RbFeS2 (space group C2/c) by DFT (PBEsol) => N(E) within ~0.2 eV of EF 0.723 states/eV per atom, degree of spin polarisation around EF -65.79 %, maximum spin magnetic moment on a single atom 0.692 μ_B; vs experimental value: ordered moment 1.8 μB (powder, for Fe, neutron diffraction)
TiCo2Ni3Al4 (space group P4mm) by PBEsol+DMFT => maximum long-time d-shell magnetic moment in the paramagnetic phase 0.275 μ_B, largest instantaneous d-electron local moment 1.633 μ_B
L12 Ru3Nb, substitutional Sc impurity at the Nb site, substitution level 1/8 by HSE06 hybrid DFT => N(E) within ~0.4 eV of EF 0.892 states/eV per atom
ordered Hf0.25Ti0.75Si (space group Pmc21) by DFT (PBEsol) => N(E) within ~0.4 eV of EF 0.378 states/eV per atom
Zn2Sc (space group P-62m), substitutional Ti impurity at the Sc site, substitution level 1/9 by r2SCAN meta-GGA => N(E) within ~0.4 eV of EF 0.482 states/eV per atom
In3YN4 (space group Pm-3m) by r2SCAN meta-GGA (remark: doubtful: the average over energy may be far from the value at the Fermi level itself, and can even change the other way) => N(E) within ~0.4 eV of EF 0.117 states/eV per atom
scandium sesquitelluride (11-20) surface (space group R-3), 14.1 Å thick layer by r2SCAN meta-GGA => calculated energy band gap 0.81 eV
InCu2Mg (space group P63/mmc) by HSE06 hybrid DFT => N(E) within ~0.2 eV of EF 0.252 states/eV per atom
La2PdPtGa4Al8 (space group I4/mmm) by r2SCAN meta-GGA (remark: doubtful: the k-mesh, or the interpolation on it, may be too coarse) => cell length a 6.066 Å, c-axis lattice parameter 16.42 Å
ZrW2MoN2 (space group P4mm), B substituting for N (next to 1 Mo and 5 W), 6.25% B by r2SCAN meta-GGA => cell length a 3.036 Å, c-axis lattice parameter 8.443 Å, avg. dopant–NN distance (6 neighbors) 2.154 Å, atomic volume change ΔΩ/Ω0 0.490 %
LaCO (space group C2/m), substitutional Y impurity at the La site, substitution level 1/8 by DFT-LDA => calculated largest spacing between adjacent energy levels near the Fermi level 2.759 eV, calculated energy gap between occupied and unoccupied states 2.759 eV
La4RuZn2 (space group C2/m) by rev-vdW-DF2 => N(E) within ~0.2 eV of EF 0.943 states/eV per atom
CuP2BiSe6 (space group R-3), isolated sheet, number of layers: 2 by vdW-DF3-opt2 => CBM depth below vacuum 4.34 eV
NiHf2Si2 (space group P4/mbm) by MACE-MPA-0 (machine-learned potential) => elastic tensor component C44 132.8 GPa, ω_max(Γ) of the simulation cell 371.9 cm-1, isotropic Poisson ratio (VRH) 0.271, aggregate compressional wave velocity VP 5.070 km/s, S-wave velocity of the polycrystalline material 2.843 km/s, Debye temperature derived from elastic moduli 376.8 K
Zn4CdSe4Te (010) surface (space group Imm2), 8.2 Å thick layer by DFT-LDA (remark: doubtful: it includes the strain energy of another functional's geometry) => γ_surf 0.45 J m-2
calcium iridate (space group P6322) by r2SCAN meta-GGA => N(E) within ~0.4 eV of EF 0.456 states/eV per atom